| Crystal | Symmetry | Case | observed | Functional | Remark | Result |
|---|---|---|---|---|---|---|
| Rb2CrSe2 | Immm | - | - | HSE | - | V/N 31.2 Å^3/atom |
| Ca3LaN6NiTi2 | I4mm | u: 4.5, j: 0.93, double counting: fixed, bands: pbesol, kelvin: 600 | - | PBEsol+DMFT at 600 K with U = 4.5 eV, J = 0.93 eV and a fixed double counting, paramagnetic | - | DMFT-calculated electronic gap of the paramagnet 0.0 eV; mass enhancement m*/m from DFT+DMFT 2.12; electronic specific heat coefficient γ per formula unit from dynamical mean-field theory 36.5 mJ/(mol K²); DMFT long-time local moment along one axis in the paramagnetic state, maximum over sites 0.58 μB; largest DMFT instantaneous on-site magnetic moment (z component) 1.14 μB |
| (011)-oriented As2NbTi surface | P21/m | - | - | r²SCAN | - | vacuum work function 4.62 eV |
| N4WZr2 | P21 | - | - | r²SCAN | - | ρ_calc 8.18 g/cc; cohesive energy Ec 6.88 eV/atom |
| Ba3Gd3PtSr4Te12Y3 | R3 | - | - | r²SCAN | - | bulk elastic modulus 33 GPa |
| MnNi4Sb4Ti2 | I-42m | - | - | r2SCANh | the magnetic order is undecided | maximum local magnetic moment 4.03 μB; net magnetization 0.17 T; magnetic energy difference ΔE = E_other − EFM (lowest-energy other order) 53 meV per magnetic atom |
| (100)-oriented Cs4S4V surface | P42/nmc | - | - | r2SCAN+rVV10 | - | surface energy σ 0.28 J/m² |
| MnNb3 | Pm-3n | - | - | r²SCAN | - | ρ_calc 8.03 g/cc; energy relative to competing phases 0 meV/atom; cohesive energy Ec 5.65 eV/atom; total density of states (TDOS) at EF 0.66 per eV per atom |
| Li2MgSiTe4 | C2/m | - | - | r2SCAN+rVV10 | - | V/N 28.9 Å^3/atom |
| vanadium(IV) oxide | Pca21 | bands: r2scan, kelvin: 600 | - | r2SCAN+DMFT on the frontier bands at 600 K | - | single-axis instantaneous local moment (frontier-band DMFT) 1.01 μB |
| Ag3ScTe5Zr | P21/m | - | - | r2SCAN+rVV10 | - | V/N 26.3 Å^3/atom |
| HfTi2N4 | C2/m | - | - | r²SCAN | - | ρ_calc 6.03 g/cc; energy relative to competing phases 11 meV/atom; cohesive energy Ec 6.73 eV/atom |
| MnNiAl2 | P4/mmm | - | Ni0.5Mn0.5Al (alloy, Pm-3m): saturation moment per atom 0.385 μB (4 K, vibrating sample magnetometry) | r²SCAN | - | maximum local magnetic moment 3.00 μB; net magnetization 0.65 T; abs(P(EF)) 7 %; magnetic energy difference ΔE = E_other − EFM (lowest-energy other order) 12 meV per magnetic atom |
| AlIrMgZr | F-43m | - | - | HSE | - | calculated minimum vertical gap between the valence and conduction bands 1.98 eV; calculated electronic band gap Eg with SOC included 1.45 eV |
| InO5SiTb | P21/c | - | - | r²SCAN | - | ρ_calc 6.43 g/cc; energy relative to competing phases 23 meV/atom |
| LaBiSnO6 | Pna21 | - | - | r2SCAN+rVV10 | - | ρ_calc 7.47 g/cc; cohesive energy Ec 5.17 eV/atom |
| Mn4PtRh3 | I4/mmm | - | - | r²SCAN | the magnetic order is undecided | maximum local magnetic moment 3.81 μB; net magnetization 0.00 T; abs(P(EF)) 0.00 %; magnetic energy difference ΔE = E_other − EFM (lowest-energy other order) -1 meV per magnetic atom |
| Ba2SnGeO6 | P-1 | - | - | the learned potential PET-MAD, at its own relaxed structure and not DFT's | - | volume after relaxation with a machine learning potential 16.36 Å^3/atom; E_f (MLIP energies, MLIP-relaxed geometries) -2.457 eV/atom; ΔE_MLIP vs. competing phases (all phases MLIP-relaxed) 40 meV/atom |
| SnGe | F-43m | - | - | r²SCAN | - | G-modulus 36 GPa; tensile modulus 88 GPa |
| ordered Cr2Se0.5S2.5 | Iba2 | - | - | r2SCAN+rVV10 | - | bulk elastic modulus 96 GPa |
| (100)-oriented Ba2Fe3O8 surface | C2 | - | - | r2SCAN+U | perhaps lowered by a distortion | surface energy σ 0.68 J/m² |
| Al2TaO5 | P-1 | - | - | r²SCAN | - | ρ_calc 5.78 g/cc; energy relative to competing phases 108 meV/atom; cohesive energy Ec 6.73 eV/atom |
| La2Te5Yb2 | I4/mmm | - | - | r2SCAN+rVV10 | - | ρ_calc 6.57 g/cc; energy relative to competing phases 267 meV/atom; cohesive energy Ec 4.43 eV/atom; total density of states (TDOS) at EF 0.98 per eV per atom |
| OSe2Ti2 | Pnma | - | - | r2SCAN+rVV10 | - | ΔEf -1.89 eV/atom |
| SnGe2O5 | P-3 | - | - | r2SCAN+rVV10 | - | ΔEf -1.77 eV/atom |
| Y2Mn2Ni | Cmce | - | - | r²SCAN | not an altermagnet | maximum spin polarization of the current over all directions 0.00 %; maximal altermagnetic spin-splitting energy 0.00 eV; average AM spin splitting 0.000 eV |
| BeC2O6Pb | C2 | - | - | HSE | - | calculated minimum vertical gap between the valence and conduction bands 6.21 eV; ρ_calc 4.31 g/cc; energy relative to competing phases -5 meV/atom |
| CuFeHf2O6 | P21/c | - | - | r2SCAN+U | - | calculated band gap Eg 0.78 eV |
| Ba10Ca2K2Ni7O27 | C2 | - | - | r²SCAN | - | ΔEf -2.10 eV/atom |
| SiP2O7 | C2/c | no spin | SiP2O7 (AIII, monoclinic, P21/c): density 3.046 g/cm³ (single crystal, X-ray density, X-ray diffraction) | r²SCAN | - | ρ_calc 2.92 g/cc; cohesive energy Ec 5.63 eV/atom |
| Fe9Ga7 | Cmmm | - | - | r²SCAN | - | magnetic moment per atom 0.00 μB per atom |
| CuSnOF7 | P-1 | - | - | r2SCAN+rVV10 | - | maximum local magnetic moment 1.11 μB; net magnetization 0.00 T; abs(P(EF)) 0.00 %; magnetic energy difference ΔE = E_other − EFM (lowest-energy other order) -47 meV per magnetic atom |